Calculated properties

Crystal, Space group, Functional, Result, lab value
LiNi3O4, C2/m, Boltzmann equation in the hybrid HSE06, "κ_C/(κ_P + κ_C) at room temperature (phonon BTE, HSE06) 6.98 %; avg. phonon linewidth/frequency (300 K, BTE, HSE06) 2.20 %", -
Mg2ZnBN3, P6_3/mmc, Boltzmann equation in the hybrid HSE06, "κ_C/(κ_P + κ_C) at room temperature (phonon BTE, HSE06) 0.60 %; lattice thermal conductivity anisotropy ratio κ_max/κ_min at room temperature (BTE, HSE06) 2.28; smallest eigenvalue of κ_lat (HSE06, phonon BTE, T = 300 K) 17.68 W/(m·K); avg. phonon linewidth/frequency (300 K, BTE, HSE06) 0.56 %; average lattice thermal conductivity at room temperature (HSE06) 32.7 W/(m·K)", -
ordered Ba0.5Sr0.5O, R-3m, Boltzmann equation in the hybrid HSE06, "κ_C/(κ_P + κ_C) at room temperature (phonon BTE, HSE06) 6.64 %; lattice thermal conductivity anisotropy ratio κ_max/κ_min at room temperature (BTE, HSE06) 1.02; smallest eigenvalue of κ_lat (HSE06, phonon BTE, T = 300 K) 3.60 W/(m·K); avg. phonon linewidth/frequency (300 K, BTE, HSE06) 5.15 %; average lattice thermal conductivity at room temperature (HSE06) 3.64 W/(m·K)", -
Ca2VN3, C2/c, Boltzmann equation in the hybrid HSE06, "κ_C/(κ_P + κ_C) at room temperature (phonon BTE, HSE06) 18.54 %; lattice thermal conductivity anisotropy ratio κ_max/κ_min at room temperature (BTE, HSE06) 1.11; smallest eigenvalue of κ_lat (HSE06, phonon BTE, T = 300 K) 2.99 W/(m·K); avg. phonon linewidth/frequency (300 K, BTE, HSE06) 2.43 %; average lattice thermal conductivity at room temperature (HSE06) 3.15 W/(m·K)", -
ZnWO4 (zinc tungstate), P2/c, Boltzmann equation in the hybrid HSE06, "κ_C/(κ_P + κ_C) at room temperature (phonon BTE, HSE06) 9.97 %; lattice thermal conductivity anisotropy ratio κ_max/κ_min at room temperature (BTE, HSE06) 2.85; smallest eigenvalue of κ_lat (HSE06, phonon BTE, T = 300 K) 1.94 W/(m·K); avg. phonon linewidth/frequency (300 K, BTE, HSE06) 2.89 %; direction-averaged lattice thermal conductivity κ_lat at room temperature from the HSE06 phonon BTE 3.66 W/(m·K); average lattice thermal conductivity at room temperature for a grain size of 20 nm (HSE06) 2.37 W/(m·K)", "thermal conductivity 4.76 W/(m K) (along a, 300 K, steady-state longitudinal heat flow)"
Al2GeTe, I-42d, Boltzmann equation in the hybrid HSE06, "κ_C/(κ_P + κ_C) at room temperature (phonon BTE, HSE06) 0.63 %; lattice thermal conductivity anisotropy ratio κ_max/κ_min at room temperature (BTE, HSE06) 1.07; smallest eigenvalue of κ_lat (HSE06, phonon BTE, T = 300 K) 21.42 W/(m·K); avg. phonon linewidth/frequency (300 K, BTE, HSE06) 0.74 %; direction-averaged lattice thermal conductivity κ_lat at room temperature from the HSE06 phonon BTE 22.48 W/(m·K); average lattice thermal conductivity at room temperature for a grain size of 20 nm (HSE06) 3.42 W/(m·K)", -
monoclinic zirconium dioxide, -, Boltzmann equation in the hybrid HSE06, "κ_C/(κ_P + κ_C) at room temperature (phonon BTE, HSE06) 4.44 %; lattice thermal conductivity anisotropy ratio κ_max/κ_min at room temperature (BTE, HSE06) 1.25; smallest eigenvalue of κ_lat (HSE06, phonon BTE, T = 300 K) 8.97 W/(m·K); avg. phonon linewidth/frequency (300 K, BTE, HSE06) 1.62 %; average lattice thermal conductivity at room temperature (HSE06) 10.3 W/(m·K)", "thermal conductivity 7.1 W/(m K) (monoclinic, ceramic, 298 K)"
Y2VO5, C2/c, Boltzmann equation in the hybrid HSE06, "κ_C/(κ_P + κ_C) at room temperature (phonon BTE, HSE06) 23.00 %; avg. phonon linewidth/frequency (300 K, BTE, HSE06) 3.04 %", -
Cu2MgSiS4, Pmn2_1, Boltzmann equation in the hybrid HSE06, "κ_C/(κ_P + κ_C) at room temperature (phonon BTE, HSE06) 4.23 %; lattice thermal conductivity anisotropy ratio κ_max/κ_min at room temperature (BTE, HSE06) 1.27; smallest eigenvalue of κ_lat (HSE06, phonon BTE, T = 300 K) 3.70 W/(m·K); avg. phonon linewidth/frequency (300 K, BTE, HSE06) 3.00 %; average lattice thermal conductivity at room temperature (HSE06) 4.29 W/(m·K)", -
Al4TiO8, C2/m, Boltzmann equation in the hybrid HSE06, "κ_C/(κ_P + κ_C) at room temperature (phonon BTE, HSE06) 3.61 %; lattice thermal conductivity anisotropy ratio κ_max/κ_min at room temperature (BTE, HSE06) 2.76; smallest eigenvalue of κ_lat (HSE06, phonon BTE, T = 300 K) 11.13 W/(m·K); mean relative phonon linewidth at room temperature (HSE06) 1.3 %; direction-averaged lattice thermal conductivity κ_lat at room temperature from the HSE06 phonon BTE 19.04 W/(m·K)", -
NaGd2Se3, Immm, Boltzmann equation in the hybrid HSE06, "κ_C/(κ_P + κ_C) at room temperature (phonon BTE, HSE06) 0.99 %; avg. phonon linewidth/frequency (300 K, BTE, HSE06) 1.90 %", -
ZnGa10O16, R3m, Boltzmann equation in the hybrid HSE06, "κ_C/(κ_P + κ_C) at room temperature (phonon BTE, HSE06) 7.59 %; lattice thermal conductivity anisotropy ratio κ_max/κ_min at room temperature (BTE, HSE06) 1.03; smallest eigenvalue of κ_lat (HSE06, phonon BTE, T = 300 K) 12.55 W/(m·K); avg. phonon linewidth/frequency (300 K, BTE, HSE06) 1.71 %; average lattice thermal conductivity at room temperature (HSE06) 12.7 W/(m·K)", -